Simulation summary

- tetragonal FeAlGe (iron aluminum germanide) (space group P4/nmm, no. 129): vdW-DF3-opt1 mean atomic volume 14.1 Å³/atom
- cubic CsMgCl3 (cesium magnesium chloride) (space group Pm-3m, no. 221), using the CsCdCl3 cell parameters: GW (G0W0@HSE06) calculated bandgap 6.86 eV [experiment: unstrained CsMgCl3 (P63/mmc): band gap = 8.5 eV]